Ge1 O8 Si3 [C2], (001)-plane biaxial strain: +1%
functional: rev-vdW-DF2
computed smallest direct gap: 4.713 eV

GeSi5 [P3m1], on the lattice of SnSi5
functional: PBE
computed smallest direct gap: 1.089 eV

Al1 N2 Sc1 [P4/mmm], +2.4% biaxial strain in (100), no Poisson relaxation
functional: GLLB-SC
computed smallest direct gap: 2.241 eV

half-Heusler ScPdSb, (110)-plane biaxial strain: +1.5%
functional: LDA
computed smallest direct gap: 1.086 eV

cubic perovskite strontium hafnate
functional: optB88-vdW
computed smallest direct gap: 4.244 eV
experimental value: SrHfO3 (Pnma): band gap = 6.1 eV (film, spectroscopic ellipsometry)

O9 Pb3 Ti2 Zr1 [P4mm]
functional: PBE+U
computed smallest direct gap: 2.880 eV

Al2 La1 O6 Y1 [I-42m], uniaxial strain ε = +1.6% along [100]
functional: HSE06@PBE
computed smallest direct gap: 5.478 eV

Cd1 Ga4 O8 Zn1 [F-43m], lattice fixed to that of CdZnAl4O8
functional: PBE0
computed smallest direct gap: 5.064 eV

Ba1 Hf2 O6 Sr1 [Fm-3m]
functional: HSE06@PBE
remark: doubtful: the cell's symmetry or starting geometry may have kept it from a lower structure
computed smallest direct gap: 5.438 eV

Ge1 Li2 O6 W1 [R-3], +3.6% biaxial strain in (10-10), no Poisson relaxation
functional: LDA
computed smallest direct gap: 2.762 eV

Al2 S1 Se1, sheet
functional: PW91
computed smallest direct gap: 2.683 eV

Pt1 S4 Zr1, sheet, uniaxial strain of +0.8% parallel to the shortest primitive vector
functional: PBE
computed smallest direct gap: 1.077 eV

WMo3S8 [Imm2], +2.4% biaxial strain in the (010) plane, other dimensions held
functional: GFN1-xTB (tight binding)
remark: doubtful: it relaxed to a cell whose proportions differ from the given one's by over 8%
computed smallest direct gap: 0.993 eV

antifluorite magnesium germanide [Fm-3m]
functional: HSE06
computed smallest direct gap: 1.754 eV
experimental value: smallest direct gap = 1.64 eV (antifluorite, E0 transition at k = 0, tentative assignment, electroreflectance)

stishovite (SiO2) [P42/mnm]
functional: PBEsol
computed smallest direct gap: 4.786 eV
experimental value: optical gap = 8.75 eV (single crystal, 290 K, optical absorption threshold)

Mo1 S1 Te1 [Cm], uniaxial strain ε = +3% along [001]
functional: PBE0@PBE
computed smallest direct gap: 2.012 eV